Calculated properties

1. cubic tantalum [Im-3m, #229], (110) surface, 13.9 Å thick film: PBEsol workfunction 4.8 eV [measured: work function 4.8 eV (bcc, single crystal, (110) face, thermionic emission)]
2. TiPt2S2Se4, two-dimensional crystal: HSE06 computed VBM–CBM gap 1.4 eV
3. orthorhombic NbPS [Immm, #71], neutral V(P), periodic cell with 30 atoms: PBE D(E) averaged from about 0.4 eV below to about 0.4 eV above E_F 0.504 states/eV per atom
4. rhombohedral In3GaSe2S2 [R3m, #160], Te(Se) (next to 3 In), substituted fraction x = 1/8: revPBE+D3(BJ) computed largest gap near E_F 0.629 eV, computed energy gap between occupied and unoccupied states 0.629 eV
5. cubic palladium diselenide, (001) surface, 9.4 Å thick film: PBE surface energy 0.2 J m⁻²
6. ilmenite TiFeO3: PBEsol (remark: doubtful: it includes the strain energy of another functional's geometry) E_f -2.2 eV/atom [measured: formation enthalpy -1231.2 kJ/mol, or -2.5522 eV/atom (ilmenite, 298.15 K)]
7. orthorhombic In2GaAlAs4 [Pmm2, #25], neutral Al(Ga), periodic cell with 32 atoms: PBEsol mean outward relaxation of the nearest neighbours around the defect 0.000 Å, maximum change in position of a host atom 0.006 Å
8. monoclinic In2Al4Ga2As5N3 [Pm, #6]: PBEsol D(E) averaged from about 0.4 eV below to about 0.4 eV above E_F 0.095 states/eV per atom, mixing energy relative to In2Ga6As5N3 and In2Al6As5N3 in the Pm structure 31.76 meV/atom
9. tetragonal hafnium titanate [I41/a, #88]: PBEsol ε_∞ (isotropic average) 5.860, isotropically averaged refractive index n(λ → ∞) 2.421, signed birefringence (n_ε − n_ω) -0.193 [measured: HfTiO4 (orthorhombic, Pbcn): refractive index 2.08 (film, at 550 nm, as deposited, XPS Hf:Ti 0.48:0.52)]
10. orthorhombic CdHgZnTe3 [Imm2, #44], (010) surface, 6.9 Å thick film: HSE06@PBE CBM depth below vacuum 3.7 eV
11. B19 TiPt [Pmma], (100) surface, 13.7 Å film: LDA workfunction 4.4 eV
12. Sc2SeTe2 [R3m]: PBE+D3(BJ) computed smallest direct gap 1.032 eV
13. indium arsenide: PET-OMAD-S (machine-learned potential) bulk modulus B_0 54 GPa [measured: bulk modulus 57.9 GPa (zincblende)]
14. SrB4S7 [Pmn21], Ba substituting for Sr, 1 in 4: PBEsol cell parameter a 13.11 Å, b-axis lattice constant 5.476 Å, lattice constant c 5.278 Å, mean distance between the dopant and its 12 nearest neighbours 3.282 Å, volume change per atom 0.927 %
15. hcp aluminum [P63/mmc, #194], (10-10) surface, 12.3 Å thick film: SevenNet-l3i5 (machine-learned potential) surface energy 0.7 J m⁻² [measured: Al (phase not stated): mean surface energy 1.08 J/m² (at melting point)]
16. orthorhombic magnesium silicon nitride [Pna21, #33], (010) surface, 9.7 Å thick film: optB88-vdW computed VBM–CBM gap 3.0 eV [measured: bulk MgSiN2 (wurtzite-type superstructure, orthorhombic, Pna21): band gap 5.6 eV (powder, X-ray absorption and emission spectroscopy)]